Computed values

[r2SCAN] Fe2NiPb (F-43m): heat of formation = 0.30 eV/atom
[LAK] orthorhombic hafnium tungsten titanium oxide (HfW2TiO8) (No. 44), constrained to the HfZr2TiO8 lattice: magnetization M = 0.09 μB per atom
[r2SCAN] orthorhombic intermetallic MoCoRh5Pb (No. 47), constrained to the MoCoRh5Ga lattice: lowest q = 0 optical phonon frequency ν_opt (minus sign if imaginary) = 116.9 cm⁻¹
[MACE-MPA-0 (machine-learned potential)] trigonal barium zirconium aluminum oxide (Ba3ZrAl2O9) (No. 164): average volume per atom = 13.3 Å^3/atom
[PBEsol] rhombohedral strontium lead sulfide (SrPb3S4) (No. 166), [1-100] axis strained by +1%, remaining dimensions unchanged (remark: doubtful): ε(0) = 67.7
[rVV10] hexagonal GdHAt2 (No. 194): magnetization M = 1.75 μB per atom
[BEEF-vdW] TaSnSSe3 (P3m1), +4.5% shear strain between [11-20] and [1-100]: D(E) averaged from about 0.2 eV below to about 0.2 eV above EF = 0.415 states/eV per atom, strain energy = 6.479 meV per atom, shearing stress (τ) = 1.766 GPa
[PET-OMat-S (machine-learned potential)] trigonal zirconium titanium molybdenum nitride (Zr2TiMo3N6) (No. 149): elastic modulus C44 = 184.7 GPa, polycrystalline Poisson's ratio ν (Hill average) = 0.259, speed of sound (longitudinal, polycrystalline) = 8.022 km/s, transverse elastic wave velocity in the polycrystal = 4.576 km/s, Debye temperature from elastic constants = 685.5 K
[PBEsol] orthorhombic PbSi5C2 (No. 38): average volume per atom = 16.4 Å^3/atom
[HSE06] monoclinic thallium vanadium bromide (TlVBr6) (No. 12) (remark: doubtful: it relaxed to a cell whose proportions differ from the given one's by over 8%): computed minimum direct band gap = 1.136 eV
[HSE06] Sc4Mn5RuSn2 (C2/m): magnetization M = 1.57 μB per atom
[LDA] cubic barium magnesium oxide (Ba3MgO) (No. 221), (001)-plane biaxial strain: +2% (remark: without LO-TO splitting): highest Γ-point phonon frequency = 201 cm⁻¹
[r²SCAN+SOC] rhombohedral indium aluminum selenide (In3AlSe6) (No. 146), (0001)-plane biaxial strain: -1.5%: strain energy = 4.878 meV per atom, average in-plane normal stress (+ tensile, − compressive) = -2.184 GPa
[HSE06] rhombohedral yttrium scandium indium nitride (Y3Sc2In2N7) (No. 166): computed minimum direct band gap = 2.199 eV
[PBEsol] tetragonal intermetallic Ti2Co (No. 140): average volume per atom = 14.3 Å^3/atom; vs experiment: Ti2Co (Fd-3m): volume 12.70 Å³/atom (diffraction)
[PET-OMAD-S (machine-learned potential)] hexagonal molybdenum phosphide (MoP) (No. 187): average volume per atom = 14.1 Å^3/atom; vs experiment: volume 14.35 Å³/atom (diffraction)
[PBEsol] monoclinic barium strontium calcium oxide (Ba2Sr3CaO6) (No. 12) (remark: doubtful: the cell and its end members may not have kept one structure): mixing enthalpy with respect to P4/mmm SrCaO2 and P4/mmm BaSrO2 = 1.133 meV per atom
[PET-MAD-S 1.6 (machine-learned potential)] tetragonal HfGeP (No. 129): elastic modulus C44 = 43.34 GPa, polycrystalline Poisson's ratio ν (Hill average) = 0.254, speed of sound (longitudinal, polycrystalline) = 4.817 km/s, transverse elastic wave velocity in the polycrystal = 2.767 km/s, Debye temperature from elastic constants = 351.8 K
[optPBE-vdW] rhombohedral CaAgSCl (No. 160) (remark: without LO-TO splitting): highest Γ-point phonon frequency = 239 cm⁻¹
[PET-OMat-S (machine-learned potential)] Hf3MoC4 (Pmmm): average volume per atom = 11.9 Å^3/atom
[r2SCAN] monoclinic intermetallic NiFe5 (No. 10): average distance from the Fe site to its 12 nearest neighbors = 2.562 Å
[PBEsol] monoclinic Ge2BiSbTe5 (No. 8) (remark: without LO-TO splitting): highest Γ-point phonon frequency = 162 cm⁻¹
[r2SCAN] LiNbO3-type ZnGeO3 (R3c), +1% uniaxial strain along [11-20]: ε(0) = 18.4
[MACE-MPA-0 (machine-learned potential)] orthorhombic Si2Ge3C (No. 44), (001)-plane biaxial strain: +1%: lowest q = 0 optical phonon frequency ν_opt (minus sign if imaginary) = 100.0 cm⁻¹